Computed values

Formula; Space group; Case; Functional; Remark; Result; experiment
trigonal ordered MoSe1.5Te0.5; P3m1; under uniaxial strain of +0.75% in the [0001] direction; PBE+D3(BJ); doubtful; "⟨ε_∞⟩ 15.41; orientationally averaged refractive index in the long-wavelength limit 3.925"; -
rhombohedral perovskite NbKO3; -; -; GGA-PBEsol; -; ⟨ε_∞⟩ 5.576; NbKO3 (Amm2): electronic permittivity 4.69
trigonal ordered Al0.5In0.5N; P3m1; -; DFT-LDA; doubtful; "⟨ε_∞⟩ 6.127; orientationally averaged refractive index in the long-wavelength limit 2.475"; -
orthorhombic ZrAg2SrS4; Cmm2; -; GGA-PBE; doubtful; ⟨ε_∞⟩ 7.564; -
tetragonal Ga3PAs2; I-4m2; -; GGA-PBE; doubtful; "⟨ε_∞⟩ 13.17; orientationally averaged refractive index in the long-wavelength limit 3.629"; -
orthorhombic Cu2CsBr3; Cmcm; under an applied pressure of 1 GPa; GGA-PBEsol; -; "⟨ε_∞⟩ 4.304; orientationally averaged refractive index in the long-wavelength limit 2.075; wavenumber of the lowest-lying optical phonon at the Brillouin zone centre (negative if imaginary) -38.47 cm^-1"; -
hexagonal MoSSe; P-6m2; -1.6% equibiaxial strain in (0001); PBE+D3(BJ); doubtful; ⟨ε_∞⟩ 13.79; -
monoclinic ordered Ga0.4Al0.6Sb; C2; -; GGA-PBEsol; doubtful; "⟨ε_∞⟩ 14.03; orientationally averaged refractive index in the long-wavelength limit 3.745"; -
rhombohedral CdCl2; R-3m; -; DFT-LDA; -; "⟨ε_∞⟩ 3.627; orientationally averaged refractive index in the long-wavelength limit 1.904; birefringence (n_e − n_o) -0.187"; refractive index 1.85 (at 589 nm, middle principal value)
tetragonal ZnCa2N2; I4/mmm; -; GGA-PBEsol; doubtful; "⟨ε_∞⟩ 6.453; orientationally averaged refractive index in the long-wavelength limit 2.540"; -
2H-ZnSe; -; -0.75% equibiaxial strain in (0001); GGA-PBEsol; doubtful; "⟨ε_∞⟩ 7.229; orientationally averaged refractive index in the long-wavelength limit 2.689"; unstrained ZnSe (F-43m): electronic permittivity 6.1 (300 K), refractive index 2.4 (at 2500 nm)
CdS; P63mc; -; GGA-PBEsol; doubtful; "⟨ε_∞⟩ 6.376; orientationally averaged refractive index in the long-wavelength limit 2.525"; "CdS (greenockite, P63mc): refractive index 2.506 (at 589 nm, anisotropic crystal); CdS (wurtzite, P63mc): electronic permittivity 5.32 (298 K)"
CuAu-ordered Ga0.5Al0.5As; -; -; GGA-PBE; doubtful; "⟨ε_∞⟩ 12.11; orientationally averaged refractive index in the long-wavelength limit 3.479"; -
tetragonal SnPbO3; P4mm; -; DFT-LDA; -; ⟨ε_∞⟩ 5.950; -
w-BN; -; -; PBE+D3(BJ); -; "⟨ε_∞⟩ 4.601; orientationally averaged refractive index in the long-wavelength limit 2.145; birefringence (n_e − n_o) 0.037"; "BN (F-43m): electronic permittivity 4.5, refractive index 2.1 (300 K, infrared); BN (hexagonal layered (hBN), P63/mmc): size of the birefringence 0.9 (single crystal, at 250 nm, optically negative, imaging spectroscopic ellipsometry)"
tetragonal Ti2LaNaO6; I-42m; -1.2% equibiaxial strain in (001); GGA-PBEsol; -; "⟨ε_∞⟩ 6.602; orientationally averaged refractive index in the long-wavelength limit 2.570; birefringence (n_e − n_o) -0.002"; -
cubic ordered RbBr0.75Cl0.25; Im-3m; at the lattice parameters of Cs4Br3Cl; DFT-LDA; -; "⟨ε_∞⟩ 2.791; orientationally averaged refractive index in the long-wavelength limit 1.671; birefringence (n_e − n_o) 0.000"; -
Cs2HfI6; Fm-3m; -; GGA-PBE; -; "⟨ε_∞⟩ 3.808; orientationally averaged refractive index in the long-wavelength limit 1.951; birefringence (n_e − n_o) 0.000"; -
W2Mo2S3Se5; P3m1; -; PBE+D3(BJ); doubtful; ⟨ε_∞⟩ 13.22; -
hexagonal WS2; P63/mmc; +1% equibiaxial strain in (0001); DFT-LDA; -; ⟨ε_∞⟩ 11.97; unstrained WS2 (3R, R3m): electronic permittivity 6.8 (along c, 77 K, derived from reflectance at 0.83 um, liquid-nitrogen temperature)
trigonal Ga6PN5; P31m; +1.5% equibiaxial strain in (0001); GGA-PBEsol; doubtful; ⟨ε_∞⟩ 7.238; -
TiSiO4; Cmmm; on the lattice of GeSiO4; GGA-PBE; doubtful; "⟨ε_∞⟩ 5.618; orientationally averaged refractive index in the long-wavelength limit 2.370"; -
beta-Li3PO4; -; -; PBEsol+D3(BJ); -; "⟨ε_∞⟩ 2.572; orientationally averaged refractive index in the long-wavelength limit 1.604"; refractive index 1.55 (at 589 nm, least principal value, optical mineralogy)
LiOH; P4/nmm; -; DFT-LDA; -; "⟨ε_∞⟩ 2.426; orientationally averaged refractive index in the long-wavelength limit 1.558; birefringence (n_e − n_o) -0.046"; refractive index 1.464 (at 589 nm)